Calculated properties

| formula | space group | system | theory | result | experimental value |
|---|---|---|---|---|---|
| Ba2ZnN2 (barium zinc nitride) | I4/mmm, tetragonal | - | PBEsol | lowest optical phonon at the zone centre (negative if imaginary) 77.20 cm⁻¹ | - |
| wurtzite beryllium monoxide | P63mc, hexagonal | -1% equibiaxial strain in (0001) | GW (G0W0 from PBEsol) | calculated band gap 10.57 eV | unstrained BeO (wurtzite, P63mc): band gap 10.6 eV |